DFT results

hybrid DFT (HSE06) gives InAl3N3P (Amm2) a volume of 13.7 Å³ per atom.

DFT-PBEsol predicts that SnCoCdSe4 (I-4) (remark: not the ground state) has a volume of 26.0 Å³ per atom.

DFT (r2SCAN) gives PtSi4C4Sn (P3m1) a volume of 12.7 Å³ per atom.

SCAN+rVV10 predicts that wurtz-stannite Cu2MgSiS4 (-2.4% biaxial strain in the (010) plane) has a volume of 17.9 Å³ per atom. Measurements on unstrained Cu2MgSiS4 (Pmn21) find a volume of 18.83 Å³/atom (293 K, diffraction).

DFT (r2SCAN) gives Tl3Pd2 (P-3m1) a volume of 22.2 Å³ per atom.

PET-MAD-S 1.6 (machine-learned potential) gives TiPtSi (F-43m) a volume of 16.8 Å³ per atom.

DFT (r2SCAN) gives Fe2Sr2OS2Cl2 (I4/mmm) (-2% uniaxial strain along [001]) a volume of 19.1 Å³ per atom.

r²SCAN0 gives Al3P2Sb (P-4m2) a volume of 23.0 Å³ per atom.

DFT-PBEsol gives PbCs2SeSO8 (R3m) a volume of 17.1 Å³ per atom.

DFT (r2SCAN) gives ordered CdS0.2Se0.6Te0.2 (R3m) a volume of 29.3 Å³ per atom.

HSE12s gives Ni2CuAl3 (Cmmm) a volume of 12.1 Å³ per atom.

BEEF-vdW gives Ba3SiO (Imma) (at 4.5 GPa) a volume of 28.4 Å³ per atom.

WC predicts that Sr2H3Br (P-3m1) has a volume of 17.3 Å³ per atom.

AM05 predicts that dimolybdenum nitride (R-3m) (at 8 GPa) has a volume of 11.5 Å³ per atom. Experiment gives Mo2N (I41/amd) at ambient pressure a volume of 11.76 Å³/atom (diffraction).

MACE-MPA-0 (machine-learned potential) gives TaB (Cmcm) a volume of 11.3 Å³ per atom. As measured, it has a volume of 11.21 Å³/atom (diffraction).

r²SCAN+SOC gives SnCu2Te3 (Imm2) (+3% biaxial strain in the (010) plane) a volume of 29.9 Å³ per atom.

hybrid DFT (HSE06) predicts that Nb6CN2 (P312) has a volume of 13.4 Å³ per atom.

rigid-ion Morse (force field) gives MgCaSr2O4 (I-4m2) a volume of 14.5 Å³ per atom.

DFT (LDA) gives ordered Ge0.25Si0.75 (Pmma) (+2% uniaxial strain along [100]) a volume of 20.6 Å³ per atom.

rVV10 gives Pd2La2GeAs (P-6m2) (at 2 GPa) a volume of 23.1 Å³ per atom.

DFT-PBEsol gives MoYGe (P4/nmm) a volume of 19.3 Å³ per atom.

DFT (LDA) predicts that AlGa2PSb2 (P3m1) has a volume of 25.2 Å³ per atom.

SevenNet-l3i5 (machine-learned potential) gives ordered Zr0.75Ti0.25O2 (P-43m) (+0.8% biaxial strain in the (001) plane) a volume of 11.4 Å³ per atom.

DFT (LDA) gives CaLi2Na2P2 (R-3m) (-0.8% uniaxial strain along [1-100]) a volume of 18.3 Å³ per atom.

PET-OMat-S+D3(BJ) (machine-learned potential) predicts that Zn2MgN2 (P-3m1) has a volume of 10.8 Å³ per atom.

r²SCAN+D3(BJ) gives Sc6P3TeSe2 (C2/m) a volume of 20.0 Å³ per atom.

SCAN+rVV10 predicts that Ni2LuP2 (P-3m1) has a volume of 14.8 Å³ per atom.

DFT (r2SCAN) gives aluminum arsenide (-0.75% biaxial strain in the (110) plane) a volume of 22.6 Å³ per atom. As measured, unstrained AlAs (F-43m) has a volume of 22.67 Å³/atom (diffraction).

SG4 gives WSe4 (P4/mcc) a volume of 21.6 Å³ per atom.

Stillinger-Weber (force field) predicts that cadmoselite (cadmium selenide) (+1% biaxial strain in the (10-10) plane) has a volume of 28.1 Å³ per atom. Experiment gives unstrained CdSe (P63mc) a volume of 28.05 Å³/atom (diffraction).

DFT-PBEsol gives InGa4P2As3 (R3m) (-2.4% biaxial strain in the (0001) plane) a volume of 21.9 Å³ per atom.

DFT-PBEsol gives Zr3AlC2 MAX phase (P63/mmc) a volume of 15.6 Å³ per atom.